First-principles data

| crystal | space group | system | method | remark | result | measured |
|---|---|---|---|---|---|---|
| CoCuGeSi | Pm, No. 6 | - | PBEsol | - | E_f -0.22 eV atom⁻¹ | - |
| CCaO3 | Pnma, No. 62 | biaxially strained by +1.6% in the (001) plane, cell otherwise fixed | r2SCAN+D3(BJ) | doubtful | m_h* (harmonic average over directions) 2.954 m_e | - |
| CaH8Mg3 | Immm, No. 71 | at p = 4.5 GPa | PBEsol | - | m_h* (harmonic average over directions) 0.761 m_e | - |
| Ni2GeSi | Pmn21 | - | PET-OMat-S (machine-learned potential) | - | average volume per atom 12.9 Å3/atom | - |
| Ge2IrNi | P21/m, No. 11 | - | vdW-DF-cx | - | N(E) within ~0.2 eV of E_F 0.303 states/eV per atom | - |
| AlO3Ti | R3c, No. 161 | - | SevenNet-l3i5 (machine-learned potential) | without LO-TO splitting | top zone-centre optical mode 642 cm⁻¹ | - |
| K2NiF4-type O4RuSr2 | - | - | PBE | - | N(E) within ~0.2 eV of E_F 0.506 states/eV per atom; DOS spin polarization near E_F 9.50 %; maximum site-projected spin moment 0.146 Bohr magnetons | - |
| C2N4Ta5Ti | Cm, No. 8 | - | r2SCAN | - | N(E) within ~0.4 eV of E_F 0.312 states/eV per atom | - |
| 10H-SZn | - | ε_[0001] = +3%, uniaxial | PBE | - | calculated direct gap E_g,dir 1.865 eV | unstrained SZn (sphalerite, F-43m): band gap 3.54 eV (298 K) |
| NZr | P63/mmc, No. 194 | ε_[0001] = +1%, uniaxial | PBEsol | - | N(E) within ~0.2 eV of E_F 0.275 states/eV per atom; E(ε) − E(0) 1.872 meV atom⁻¹; longitudinal stress in uniaxial tension (+) or compression (−) 4.831 GPa | - |
| Ta | Im-3m | +3% biaxial strain in the (110) plane | r2SCAN | - | ρ 16.18 g/cm^3; average nearest-neighbor distance ⟨d_NN⟩ 2.832 angstrom; minimum first-shell distance around Ta 2.832 angstrom; longest Ta bond length in the first coordination shell 2.951 angstrom; strain along the (110) plane normal -3.295 % | unstrained Ta (cubic, Im-3m): density 16.6 g/cm³ |
| Al2BiGaSb4 | P-4m2, No. 115 | - | PBE | - | average volume per atom 33.4 Å3/atom | - |
| AlCoCu | P3m1, No. 156 | - | PBEsol | - | elastic constant C12 114.2 GPa; elastic constant C13 83.68 GPa; elastic constant C33 284.8 GPa; elastic constant C44 57.56 GPa; maximum site-projected spin moment 0.995 Bohr magnetons; polarization-averaged intraband plasma energy 4.911 eV | - |
| C5Si4W | R3m, No. 160 | - | PET-OMat-S (machine-learned potential) | - | elastic constant C44 99.59 GPa; Poisson's ratio (Voigt–Reuss–Hill average) 0.243; polycrystalline longitudinal sound velocity 8.484 km/s; shear sound speed (polycrystalline) 4.940 km/s; Debye temperature from elastic constants 734.1 K | - |
| ZrPCl | P3m1 | -2.4% biaxial strain in the (0001) plane | PBE+D3(BJ) | - | strain along the (0001) plane normal 1.007 % | - |
| Ni2Si | Pnma, No. 62 | - | SevenNet-l3i5 (machine-learned potential) | - | E_f -0.57 eV atom⁻¹ | formation enthalpy -33.5 kcal/mol (298 K) |
| ordered Ge0.25Si0.75O2 | P3, No. 143 | - | revPBE | - | effective mass of electrons 0.64 m_e | - |
| CoCu2Ni4Pt | P3m1, No. 156 | - | PBE | - | total magnetic moment per atom 0.54 μB per atom | - |
| Cu3Se2 | P-421m | - | PET-MAD-S 1.6 (machine-learned potential) | - | average volume per atom 17.3 Å3/atom | volume 17.54 Å³/atom (diffraction) |
| AgW | Cmmm, No. 65 | - | PBEsol | - | average volume per atom 16.1 Å3/atom | - |
| YLaAl2O6 | P21/c | - | PBEsol | - | E_f -3.18 eV atom⁻¹ | - |
| Ge2O8SiSn | Imm2, No. 44 | at p = 8 GPa | PBEsol | - | calculated direct gap E_g,dir 2.198 eV | - |
| ordered Mg0.25Zn0.75O | I-42m, No. 121 | -1.5% biaxial strain parallel to (001) | PBE | - | calculated E_gap 1.27 eV | Mg0.25Zn0.75O (alloy, wurtzite, P63mc): band gap 3.8 eV (film, 300 K, optical absorption) |
| rhombohedral AsI3 | R-3, No. 148 | lattice fixed to that of SbI3 | HSE06@PBE | - | calculated E_gap 2.81 eV | unstrained AsI3 (R-3): band gap 2.31 eV (90 K, indirect, optical absorption) |